Simulation summary

compound  symmetry  case  functional  remark  result  measured
CdP$_{2}$  I4$_{1}$22, tetragonal  $\mathrm{Ge_{P}}$, on 1 of 16 sublattice sites  PBEsol+D3(BJ)  -  calculated largest E$_{g}$ near the Fermi energy 0.539 eV; calculated highest occupied to lowest unoccupied eigenvalue gap 0.000 eV  undoped CdP2 (P43212): band gap = 2.02 eV (single crystal, 293 K)
CdS  P$\bar{3}$m1, trigonal  -  B3LYP  -  calculated largest E$_{g}$ near the Fermi energy 2.011 eV; calculated highest occupied to lowest unoccupied eigenvalue gap 2.011 eV  CdS (P63mc): band gap = 2.42 eV (bulk)
WMoS2Se2  P3m1  -  DFT-HSE06  -  calculated largest E$_{g}$ near the Fermi energy 1.071 eV; calculated highest occupied to lowest unoccupied eigenvalue gap 1.071 eV  WMoS2Se2 (alloy, P63/mmc): optical gap = 1.74 eV (nanostructure, UV-Vis absorbance)
Al$_{2}$GaInO$_{6}$  Cm, monoclinic  $\mathrm{Si_{In}}$, on 1 of 4 sublattice sites  r2SCAN+rVV10  -  calculated largest E$_{g}$ near the Fermi energy 3.368 eV; calculated highest occupied to lowest unoccupied eigenvalue gap 0.000 eV  -
Mg$_{2}$SrCS  P3m1, trigonal  neutral $\mathrm{V_{S}}$, calculated in a cell of 30 atoms  HSE06@PBE  -  calculated largest E$_{g}$ near the Fermi energy 1.811 eV; calculated highest occupied to lowest unoccupied eigenvalue gap 1.811 eV  -
SrBa$_{3}$Li$_{2}$Na$_{2}$H$_{12}$  P$\bar{4}$m2, tetragonal  -  HSE06@PBE  -  calculated largest E$_{g}$ near the Fermi energy 2.818 eV; calculated highest occupied to lowest unoccupied eigenvalue gap 2.818 eV  -
AlGaO$_{3}$  R3c, rhombohedral  -  DFT-HSE06  -  calculated largest E$_{g}$ near the Fermi energy 5.756 eV; calculated highest occupied to lowest unoccupied eigenvalue gap 5.756 eV  AlGaO3 (alloy, R-3c): band gap = 6.45 eV (film, XPS energy-loss onset)
ZnLi$_{6}$Cl$_{8}$  Fm$\bar{3}$m, cubic  neutral $\mathrm{Cu_{i}}$, calculated in a cell of 30 atoms  revTPSS  doubtful  calculated largest E$_{g}$ near the Fermi energy 0.729 eV  -
Ge$_{2}$Sb$_{4}$SeTe$_{7}$  P1, triclinic  -  DFT (LDA)  -  calculated largest E$_{g}$ near the Fermi energy 0.338 eV; calculated highest occupied to lowest unoccupied eigenvalue gap 0.338 eV  -
GaAl6As7  Cm  Pb substituting for Al (site 5 of 6), 1 in 18  DFT-r2SCAN  -  calculated largest E$_{g}$ near the Fermi energy 0.846 eV; calculated highest occupied to lowest unoccupied eigenvalue gap 0.000 eV  -
β-BiI  -  $\mathrm{Te_{I}}$ (site 2 of 2), on 1 of 12 sublattice sites  vdW-DF  -  calculated largest E$_{g}$ near the Fermi energy 0.557 eV; calculated highest occupied to lowest unoccupied eigenvalue gap 0.000 eV  undoped BiI (C2/m): band gap = 0.09 eV (ARPES)
ZrHf$_{3}$O$_{8}$  I$\bar{4}$2m, tetragonal  neutral $\mathrm{Hf_{Zr}}$, calculated in a cell of 48 atoms  DFT-PBEsol  -  calculated largest E$_{g}$ near the Fermi energy 4.435 eV; calculated highest occupied to lowest unoccupied eigenvalue gap 4.435 eV  -
CdZn3O4  P-4m2  -  DFT-PBE  -  calculated largest E$_{g}$ near the Fermi energy 0.237 eV; calculated highest occupied to lowest unoccupied eigenvalue gap 0.237 eV  CdZn3O4 (alloy, P63mc): band gap = 2.46 eV (film, near-band-edge luminescence)
Ti$_{2}$La$_{2}$O$_{7}$  Cmc2$_{1}$, orthorhombic  -  DFT-HSE06  -  calculated largest E$_{g}$ near the Fermi energy 4.402 eV; calculated highest occupied to lowest unoccupied eigenvalue gap 4.402 eV  Ti2La2O7 (P21): optical gap = 4.0 eV
Au$_{6}$Cs$_{4}$S$_{5}$  P31m, trigonal  -  HSEsol  -  calculated largest E$_{g}$ near the Fermi energy 3.048 eV; calculated highest occupied to lowest unoccupied eigenvalue gap 3.048 eV  -
Sb$_{4}$SSe$_{3}$I$_{4}$  Pm, monoclinic  neutral $\mathrm{V_{Se}}$ (site 2 of 3), calculated in a cell of 24 atoms  PBE+D3(BJ)  -  calculated largest E$_{g}$ near the Fermi energy 1.244 eV; calculated highest occupied to lowest unoccupied eigenvalue gap 1.244 eV  -
Li2PbGeS4  I-42m  -  DFT-r2SCAN  -  calculated largest E$_{g}$ near the Fermi energy 2.644 eV; calculated highest occupied to lowest unoccupied eigenvalue gap 2.644 eV  band gap = 2.41 eV (tetragonal)
Mo$_{3}$WS$_{4}$Se$_{4}$  P3m1, trigonal  -  r2SCAN+D3(BJ)  -  calculated largest E$_{g}$ near the Fermi energy 0.630 eV; calculated highest occupied to lowest unoccupied eigenvalue gap 0.630 eV  -
NbTaO$_{5}$  P2$_{1}$/m, monoclinic  -  DFT-PBEsol  -  calculated largest E$_{g}$ near the Fermi energy 2.105 eV; calculated highest occupied to lowest unoccupied eigenvalue gap 2.105 eV  -
r-BN  R3m  neutral N vacancy, 32-atom cell  DFT-HSE06  -  calculated largest E$_{g}$ near the Fermi energy 2.844 eV; calculated highest occupied to lowest unoccupied eigenvalue gap 0.406 eV; maximum local spin moment 0.096 μB  undoped BN (3-layer polytype, R3m): optical gap = 5.95 eV (8 K, micro-photoluminescence)
NaCu7O4  C2/m  -  PBE+rVV10L  -  calculated largest E$_{g}$ near the Fermi energy 0.888 eV; calculated highest occupied to lowest unoccupied eigenvalue gap 0.888 eV  -
InS  P$\bar{6}$m2, hexagonal  neutral $\mathrm{S_{i}}$, calculated in a cell of 32 atoms  HSE06@PBE  -  calculated largest E$_{g}$ near the Fermi energy 1.422 eV; calculated highest occupied to lowest unoccupied eigenvalue gap 1.422 eV  undoped InS (Pnnm): band gap = 1.9 eV (single crystal, 300 K, optical measurements)
HAlSe2  Pnma  neutral Se vacancy (3-fold site), 32-atom cell  PBE+D3(BJ)  -  calculated largest E$_{g}$ near the Fermi energy 2.210 eV; calculated highest occupied to lowest unoccupied eigenvalue gap 2.210 eV  -
BiSbTe$_{3}$  -  $\mathrm{Mn_{Bi}}$ in a sheet, on 1 of 4 sublattice sites  DFT-PBEsol  -  calculated largest E$_{g}$ near the Fermi energy 0.349 eV; calculated highest occupied to lowest unoccupied eigenvalue gap 0.000 eV  -
Al1 Ga1 In2 P4  R3m  -  DFT-PBE  -  calculated largest E$_{g}$ near the Fermi energy 0.739 eV; calculated highest occupied to lowest unoccupied eigenvalue gap 0.739 eV  Al0.25Ga0.25In0.5P (alloy, F-43m): band gap = 2.25 eV (disordered alloy, at direct-indirect crossover composition)
AlBiFe2O6  R3  -  DFT (LDA)  -  calculated largest E$_{g}$ near the Fermi energy 0.535 eV; calculated highest occupied to lowest unoccupied eigenvalue gap 0.535 eV  -
cuprite (Cu$_{2}$O)  -  neutral $\mathrm{V_{O}}$, calculated in a cell of 24 atoms  rev-vdW-DF2  -  calculated largest E$_{g}$ near the Fermi energy 0.955 eV; calculated highest occupied to lowest unoccupied eigenvalue gap 0.955 eV  undoped Cu2O (Pn-3m): band gap = 2.1 eV (direct)
GeSi$_{3}$O$_{8}$  Cmmm, orthorhombic  -  DFT (LDA)  -  calculated largest E$_{g}$ near the Fermi energy 3.938 eV; calculated highest occupied to lowest unoccupied eigenvalue gap 3.938 eV  -
AgZn2InSe4  P1  -  HSE03  -  calculated largest E$_{g}$ near the Fermi energy 0.711 eV; calculated highest occupied to lowest unoccupied eigenvalue gap 0.711 eV  -
CaCl2-type GeO$_{2}$  Pnnm, orthorhombic  $\mathrm{N_{O}}$, doped at 1 in 16, biaxially strained by -1% in the (100) plane  HSEsol  doubtful  calculated largest E$_{g}$ near the Fermi energy 2.818 eV  undoped GeO2 (rutile, P42/mnm): optical gap = 5.35 eV (direct-allowed transition)
2H-WTe$_{2}$  P6$_{3}$/mmc, hexagonal  vanadium on the W site, on 1 of 8 sublattice sites  rev-vdW-DF2  doubtful: the moment doesn't fit the electron count, so bands are partly filled on this k-mesh  calculated largest E$_{g}$ near the Fermi energy 0.594 eV; calculated highest occupied to lowest unoccupied eigenvalue gap 0.000 eV  WTe2 (1T'): band gap = 0.06 eV (monolayer, film, epitaxial, approximate, spin-orbit gap, STS and ARPES)
MgSiN$_{2}$  P3m1, trigonal  neutral $\mathrm{Si_{Mg}}$, calculated in a cell of 36 atoms  DFT-PBEsol  -  calculated largest E$_{g}$ near the Fermi energy 1.626 eV; calculated highest occupied to lowest unoccupied eigenvalue gap 0.000 eV  undoped MgSiN2 (wurtzite-type superstructure, orthorhombic, Pna21): band gap = 5.6 eV (powder, X-ray absorption and emission spectroscopy)